First-principles data

According to GGA-PBEsol, rock-salt HfN (Fm-3m) has a lattice parameter a of 4.497 angstrom, a calculated density of 14.06 g/cm3, an average distance from each atom to its closest neighbor of 2.249 angstrom and an average nearest-neighbor distance around Hf (CN = 6) of 2.249 angstrom. Experimentally, it has a = 4.525 Å and a density of 13.9 g/cm³ (cubic).

According to GGA-PBEsol, tetragonal PbTiO3 (P4mm) (at 15 GPa) has a lattice parameter a of 3.825 angstrom, a c of 3.861 angstrom, a calculated density of 8.909 g/cm3, an average distance from each atom to its closest neighbor of 2.016 angstrom, a min. O–1NN distance of 1.832 angstrom and a maximum first-shell bond length around oxygen of 1.918 angstrom. Measurements on PbTiO3 (macedonite, tetragonal perovskite, P4mm) at ambient pressure find a density of 7.82 g/cm³. Measurements on PbTiO3 (tetragonal perovskite, P4mm) at ambient pressure find a = 3.9, c = 4.142 Å (298 K, X-ray powder diffraction).

According to GGA-PBEsol, defect chalcopyrite CdAl2Se4 (I-4) has a lattice parameter a of 5.743 angstrom, a c of 10.74 angstrom, a calculated density of 4.522 g/cm3, an average distance from each atom to its closest neighbor of 2.440 angstrom and an average nearest-neighbor distance around Al (CN = 4) of 2.407 angstrom. When it is measured, a = 5.73 Å (experimental value quoted from Landolt-Börnstein) and the density is 4.54 g/cm³ (tetragonal, chalcopyrite type, calculated from X-ray cell).

According to GGA-PBEsol, rock-salt BaS has a lattice parameter a of 6.349 angstrom, a calculated density of 4.396 g/cm3, an average distance from each atom to its closest neighbor of 3.175 angstrom, a min. Ba–1NN distance of 3.175 angstrom and a maximum first-shell bond length around barium of 3.175 angstrom. In the lab, it shows a = 6.37 Å (rocksalt, 298 K) and a density of 4.25 g/cm³ (cubic, 298 K).